Computed values

| compound | space group | system | functional | remark | result | experiment |
|---|---|---|---|---|---|---|
| Ba₂SnTe₃ | No. 15 | - | HSE06 | - | formation energy -1.41 eV/atom | - |
| samarium orthoferrite | No. 62 | - | SevenNet-0 (machine-learned potential) | - | volume 12.1 Å³/atom | volume 11.63 Å³/atom (diffraction) |
| CdO | Pmmn | neutral O vacancy (site 1 of 2), 24-atom cell, Cd-rich | PET-OMat-S (machine-learned potential) | - | formation energy 0.70 eV | - |
| CaNi₂P₄ | No. 70 | (100) facet, 6.4 Å film | HISS | doubtful: it includes the strain energy of another functional's geometry | surface energy 0.96 J/m2 | - |
| CTi₄ | No. 166 | (101̄1) facet, 5.1 Å film | HSE06 | doubtful: it includes the strain energy of another functional's geometry | surface energy 2.11 J/m2 | - |
| Hg6SSe5 | P1 | I substituting for Se (site 5 of 5), 1 in 10 | HSE06 | doubtful: it includes the strain energy of another functional's geometry | substitution energy 0.21 eV | - |
| Ca₃LaO₁₂Ti₄ | No. 6 | - | HSE06 | - | density of states within about 0.4 eV of the Fermi level 0.176 states/eV per atom | - |
| Ni3N | P6322 | (11-20) surface, 11.4 Å film | r²SCAN | - | work function 4.55 eV | - |
| 4H-tin disulfide | - | Cr on the Sn site (CrSn), 1 in 8 | HSE06 | doubtful | net spin moment of the cell 2 μB | - |
| CuGaSiSe4 | I-4 | neutral Si vacancy, 35-atom cell, from the pure elements | r²SCAN | - | formation energy 2.71 eV | - |
| CN₆Ta₅W₂ | No. 156 | Ti on the W site (TiW) (site 2 of 2), 16.7% Ti | GGA-PBEsol | - | density of states within about 0.4 eV of the Fermi level 0.258 states/eV per atom | - |
| Ga₅NSr₆ | No. 167 | neutral vacancy on the Sr sublattice (VSr), 24-atom cell | r²SCAN | - | largest shift of a host atom 0.347 Å | - |
| Pt₃SSe₃Te₂ | No. 8 | Bi on the Te site (BiTe) (site 2 of 2), 1 in 12 | rev-vdW-DF2 | doubtful: it includes the strain energy of another functional's geometry | substitution energy 0.22 eV | - |
| AtCaF | - | 2D sheet | r²SCAN | - | calculated widest gap near the Fermi level 3.959 eV; calculated gap between filled and empty levels 3.959 eV | - |
| CoCrP | No. 62 | (010) facet, 3.5 Å film | r²SCAN | doubtful | work function 4.60 eV | - |
| Al₂In₃Ti₃ | No. 189 | (101̄0) facet, 19.2 Å film | HSE12s | - | work function 3.92 eV | - |
| OPdSc₃ | - | (100)-oriented film, about 9 Å thick (on the ordered crystal's own axes), with Bi for the outermost Sc | GGA-PBEsol | - | work function 4.07 eV | - |
| AuCuNi3Sn2 | P1 | - | r²SCAN | - | lattice constant a 3.944 Å; lattice constant b 5.133 Å; lattice constant c 6.205 Å | - |
| K3VO8 | I-42m | Ta substituting for V, 1 in 4 | HSE06 | doubtful | calculated widest gap near the Fermi level 3.097 eV | - |
| Co₇Fe₃ | No. 187 | Zn on the Co site (ZnCo) (site 1 of 4), 14.3% Zn | optB86b-vdW | - | density of states within about 0.4 eV of the Fermi level 1.266 states/eV per atom; spin polarisation near the Fermi level -14.82 %; net spin moment of the cell 14.55 μB; largest spin moment on one atom 2.039 μB | - |
| HgSe₂Tl₂ | No. 55 | - | r²SCAN | - | hole mass (harmonic mean over directions) 1.539 m_e | - |
| Au₄Cu₃InSn₄ | No. 12 | (100) facet, 13.2 Å film | GGA-PBEsol | - | work function 4.48 eV | - |
| AlNaSe₂ | No. 140 | - | GW (G0W0@r2SCAN) | - | calculated smallest direct gap 4.022 eV | - |
| Cu₅Pd₂Rh | No. 139 | (100) facet, 9.5 Å film | HSE06 | - | work function 4.81 eV | - |